{"formula": "Fe3Au", "sg": "P4/mmm", "xc": "DFT-r2SCAN", "bulk modulus [GPa]": 163}
{"formula": "MgHgSn2P4", "sg": "I-4", "xc": "r²SCAN+rVV10", "bulk modulus [GPa]": 67}
{"formula": "SnV₂O₇", "sg": "Pa3̄, No. 205", "xc": "DFT-r2SCAN", "bulk modulus [GPa]": 67}
{"formula": "low-temperature Mn₄Al₁₁", "xc": "DFT-r2SCAN", "bulk modulus [GPa]": 92}
{"formula": "GaTh₅Se₄", "sg": "I4/m, No. 87", "xc": "DFT-r2SCAN", "bulk modulus [GPa]": 97}
{"formula": "erlichmanite (osmium disulfide)", "xc": "DFT-r2SCAN", "bulk modulus [GPa]": 208}
{"formula": "Mn₅Al", "sg": "Cmmm, No. 65", "xc": "DFT-r2SCAN", "bulk modulus [GPa]": 74}
{"formula": "Mg3FeO4", "sg": "I4/mcm", "xc": "r²SCAN+U", "bulk modulus [GPa]": 169, "measured": "Mg3FeO4 (alloy, Fm-3m): bulk modulus 162 GPa (X-ray diffraction in a diamond anvil cell at 300 K)"}
{"formula": "In₂AlN₃", "sg": "Cmc2₁, No. 36", "xc": "DFT-r2SCAN", "bulk modulus [GPa]": 162}
{"formula": "Ni6(P3O10)(P2O7)2", "sg": "P21/m", "xc": "r²SCAN+U", "bulk modulus [GPa]": 102}
{"formula": "Ta3GaC2", "sg": "P63/mmc", "xc": "DFT-r2SCAN", "bulk modulus [GPa]": 244}
{"formula": "Os₅AlSi₄", "sg": "P4/mmm, No. 123", "xc": "DFT-r2SCAN", "bulk modulus [GPa]": 302}
{"formula": "BiInTe", "sg": "P3̄m1, No. 164", "xc": "r²SCAN+rVV10", "bulk modulus [GPa]": 24}
{"formula": "Co₃Ga₂B₂", "sg": "Cmmm, No. 65", "xc": "DFT-r2SCAN", "bulk modulus [GPa]": 204}
{"formula": "bismuth copper oxysulfide", "sg": "P4/nmm, No. 129", "xc": "DFT-r2SCAN", "bulk modulus [GPa]": 95}
{"formula": "Ba₂La₄CuPtO₁₀", "sg": "Cmmm, No. 65", "xc": "r²SCAN+U+rVV10", "bulk modulus [GPa]": 128}